Calculations on SnC (P6_3/mmc) with rev-vdW-DF2 (remark: doubtful: the gap is so narrow that the bands may be crossed or inverted) yield a calculated E_gap of 0.0 eV.
With HSE06+D3(BJ), we obtain for C4H9NO2Se (P-1) a calculated E_gap of 5.1 eV.
Calculations on O (P42/mnm) (at 4 GPa) with LDA yield a calculated E_gap of 0.0 eV.
Calculations on HfTiGe (P-62m) with LDA yield a calculated E_gap of 0.0 eV.
Calculations on Zn2Cd3Se3Te2 (Cm) with GW (G0W0@PBEsol) yield a calculated E_gap of 1.1 eV.
Calculations on Hf3GeO8 (I-42m) with HISS+SOC yield a calculated E_gap of 7.3 eV.
With r2SCAN, we obtain for BiN2F5 (Immm) ((100) biaxial strain, ε_∥ = +3%, ε_⊥ = 0) a calculated E_gap of 3.2 eV.
Calculations on WV2SnS8 (P2/m) with LDA yield a calculated E_gap of 0.0 eV.
Calculations on Pt2SnVS8 (P3m1) with r²SCAN+D3(BJ) yield a calculated E_gap of 0.0 eV.
Calculations on Ag2HgSiSe3Te (Cm) (-0.75% biaxial strain in the (010) plane) with HSE12s yield a calculated E_gap of 0.9 eV.
Calculations on DyPtPb (F-43m) with LDA (remark: not the ground state) yield a calculated E_gap of 0.0 eV.
Calculations on Ni2Mg2Si3 (C2/m) (under 8 GPa) with HSE06 yield a calculated E_gap of 0.0 eV.
With HSE06, we obtain for Ir2Ta (Fd-3m) (constrained to the TaCo2 lattice) a calculated E_gap of 0.0 eV.
Calculations on Cu5Rh (C2/m) with AM05 yield a calculated E_gap of 0.0 eV.
Calculations on RbIF (I4/mmm) with HSE06 yield a calculated E_gap of 2.6 eV.
In the lab, unstrained ZrTe5 (orthorhombic Cmcm) shows a band gap of 0.01 eV (single crystal, 2 K, magneto-optical transmission). With HSE06+D3(BJ), we obtain for ZrTe5 (Cmcm) ((001) in-plane biaxial strain of -2%) a calculated E_gap of 0.0 eV.
Calculations on C8H7SbO2 (P21) with HSE06+D3(BJ) yield a calculated E_gap of 3.2 eV.
With r2SCAN, we obtain for AgY4Mg3 (P4/mmm) ((110) biaxial strain, ε_∥ = -1.5%, ε_⊥ = 0) a calculated E_gap of 0.0 eV.
Calculations on Al5InP2As4 (P3m1) (under 0.5 GPa) with DD-RSH-CAM yield a calculated E_gap of 1.4 eV.
Calculations on NaGaAsH (P63mc) with DD-RSH-CAM yield a calculated E_gap of 2.3 eV.
Calculations on Pd8TeSe (C2) ((001) in-plane biaxial strain of +2%) with HSE03 yield a calculated E_gap of 0.0 eV.
Calculations on Ga4CdSe7 (C2/c) with HSE06 yield a calculated E_gap of 1.0 eV.
Calculations on BaFe4O7 (P63/m) with HSE12s (remark: not the ground state) yield a calculated E_gap of 3.6 eV.
With evGW0@r²SCAN, we obtain for Ga2BPAs2 (Imm2) a calculated E_gap of 1.1 eV.